DFT results

Zn2V4O9 [P-1] was studied in HSE06 fit to orders, Monte Carlo, where its Curie temperature T$_{C}$ from exchange parameters fitted to HSE06 energies of magnetic configurations equals 56 K.
Within HSE, GeTc$_{2}$O$_{6}$ [P4$_{2}$/mnm] is found to have a V/N of 10 Å³/atom.
the As$_{4}$Te$_{4}$ (12$\bar{1}$) surface [P2$_{1}$/c] was studied in r2SCAN+rVV10, where its specific surface energy equals 0.3 J/m².
SrSc$_{2}$SiO$_{6}$ [P2$_{1}$/c] was studied in r²SCAN, where its formation energy equals -3.5 eV atom⁻¹.
Mg$_{2}$Fe$_{2}$Tc$_{2}$O$_{9}$ [P$\bar{3}$c1] was studied in HSE, where its formation energy equals -2.0 eV atom⁻¹.
Within r²SCAN, Ca3CoO4 [Pmmm] is found to have a calculated density of 3.99 g cm⁻³, an E$_{hull}$ (compound itself excluded from the hull) of 45 meV per atom and a cohesive energy E$_{c}$ of 5.46 eV atom⁻¹.
Within r²SCAN, SrCu$_{2}$O$_{3}$ [I4$_{1}$/amd] is found to have a K$_{0}$ of 110 GPa.
In2Sn2S5 [P21/m] was studied in r2SCAN+rVV10, where its calculated density equals 4.87 g cm⁻³, its E$_{hull}$ (compound itself excluded from the hull) equals 56 meV per atom and its cohesive energy E$_{c}$ equals 3.67 eV atom⁻¹.
the Ni$_{6}$Si$_{2}$B (11$\bar{2}$0) surface [P$\bar{6}$2m] (no spin) was studied in r²SCAN, where its specific surface energy equals 2.4 J/m².
Mn$_{2}$BiAs [Pnma] was studied in r2SCAN with spin-orbit coupling, self-consistent, where its MAE per unit volume K in r2SCAN with self-consistent spin-orbit coupling equals 2.38 MJ/m³ and its magnetocrystalline anisotropy energy per magnetic site in r2SCAN with self-consistent spin-orbit coupling equals 0.620 meV.
BiCo2GaO5 [P-1] was studied in r2SCAN+U+rVV10, where its total magnetic moment per atom equals 0.0 μB/atom.
CsK$_{4}$BaMg$_{8}$Ga$_{8}$(NO)F$_{48}$·2H$_{2}$O [P1] was studied in r²SCAN, where its K$_{0}$ equals 52 GPa.
Mo3Fe [Pm-3n] was studied in r²SCAN, where its min ω$_{opt}$(Γ) equals 143 cm-1 and its highest Γ-point phonon frequency without LO–TO splitting equals 294 cm-1.
Within r²SCAN, the TaWO$_{4}$ (110) surface [I4$_{1}$md] is found to have a specific surface energy of 1.5 J/m².
MgBeSe2 [I-42d] was studied in r2SCAN+rVV10, where its calculated density equals 3.76 g cm⁻³, its E$_{hull}$ (compound itself excluded from the hull) equals 53 meV per atom and its cohesive energy E$_{c}$ equals 3.93 eV atom⁻¹.
Co$_{2}$Be [I4/mcm] was studied in GGA-PBEsol, where its V/N equals 9 Å³/atom.
Within r²SCAN, V$_{2}$Rh$_{5}$Ga$_{2}$Al [R$\bar{3}$m] is found to have a K$_{0}$ of 208 GPa.
Experimentally, NbSe2 (P-6m2) has a volume of 22.24 Å³/atom (diffraction). Within r2SCAN+rVV10, 4H-NbSe$_{2}$ is found to have a V/N of 22 Å³/atom.
BaZnTi2N4 [P6322] was studied in r²SCAN, where its V/N equals 17 Å³/atom.
Lu$_{2}$CuFeO$_{5}$ [R3m] was studied in r2SCAN+U, where its calculated density equals 7.67 g cm⁻³ and its E$_{hull}$ (compound itself excluded from the hull) equals 40 meV per atom.
ScGaAl$_{2}$O$_{6}$ [Pna2$_{1}$] was studied in r²SCAN, where its V/N equals 10 Å³/atom.
Y$_{2}$BeSi$_{2}$ [P4/mbm] was studied in r²SCAN, where its V/N equals 19 Å³/atom.
Within r²SCAN, Cu$_{5}$Si$_{2}$ [Ibam] is found to have a V/N of 12 Å³/atom.
Within r²SCAN, Y$_{2}$ZnRuO$_{6}$ [P2$_{1}$/c] (remark: the magnetic order is undecided) is found to have a total magnetic moment per atom of 0.0 μB/atom.
MoRe$_{3}$C$_{2}$ [P$\bar{6}$m2] was studied in r²SCAN, where its total magnetic moment per atom equals 0.0 μB/atom.
SbCN2S2F6 [P-1] was studied in HSE, where its computed smallest direct band-gap energy E$_{g}$,dir equals 3.47 eV.
La$_{2}$Co$_{2}$S$_{5}$ [Pm] was studied in r2SCAN+rVV10, where its V/N equals 22 Å³/atom.
When HfO2 (P21/c) is measured, the volume is 11.53 Å³/atom (diffraction). Within r²SCAN, cotunnite HfO2 [Pnma] is found to have a V/N of 10 Å³/atom.
Within r2SCAN+rVV10, Y$_{2}$RuO$_{6}$ [P2/c] is found to have a V/N of 12 Å³/atom.
Experiment gives Al2O3 (phase not stated) a density of 3.95 g/cm³ (fiber) and a cohesive energy of 3077 kJ/mol, or 6.378 eV per atom (298 K, atomisation enthalpy at 25 C, from thermochemical cycle). Al2O3 [I4/m] was studied in r²SCAN, where its calculated density equals 2.69 g cm⁻³, its E$_{hull}$ (compound itself excluded from the hull) equals 176 meV per atom and its cohesive energy E$_{c}$ equals 6.27 eV atom⁻¹.
Within GGA-PBEsol, the WNi$_{2}$B$_{2}$ (001) surface [C2/m] (no spin) is found to have an E$_{vac}$ − E$_{F}$ of 5.1 eV.
Ba$_{2}$LaTaO$_{6}$ [C2/m] was studied in derived from the RPA on formation and cohesion (on r2SCAN's orbitals), where its RPA formation energy per O atom equals -5.58 eV.